{"formula": "Ni2TlSe2", "sg": "I4/mmm", "measured": "a = 3.888, c = 13.413 Å (diffraction)", "xc": "DFT-PBEsol", "length of lattice vector a [angstrom]": 3.801, "lattice constant c [angstrom]": 13.16, "density ρ [g/cc]": 8.383, "⟨dNN⟩ [angstrom]": 2.533, "closest atom–atom distance [angstrom]": 2.340}
{"formula": "monoclinic InGa₃P₂Sb₂", "sg": "No. 5", "case": "aluminum substituting for indium (Al_In), 1 out of 4", "xc": "DFT (r2SCAN)", "length of lattice vector a [angstrom]": 13.00, "lattice parameter b [angstrom]": 5.882, "lattice constant c [angstrom]": 5.889, "average distance from the impurity site to the 4 nearest atoms [angstrom]": 2.540, "relative change in volume per atom [%]": -1.228}
{"formula": "tetragonal Ru₄CoAl₅", "sg": "No. 123", "xc": "DFT (r2SCAN)", "length of lattice vector a [angstrom]": 2.958, "lattice constant c [angstrom]": 14.77, "density ρ [g/cc]": 7.689, "⟨dNN⟩ [angstrom]": 2.554, "closest atom–atom distance [angstrom]": 2.519}
{"formula": "triclinic BeHg₂Te₃", "sg": "No. 1", "case": "silver substituting for mercury (Ag_Hg) (site 2 of 4), 1 out of 8", "xc": "DFT (r2SCAN)", "length of lattice vector a [angstrom]": 4.354, "lattice parameter b [angstrom]": 7.739, "lattice constant c [angstrom]": 11.71, "average distance from the impurity site to the 4 nearest atoms [angstrom]": 2.746, "relative change in volume per atom [%]": -1.616}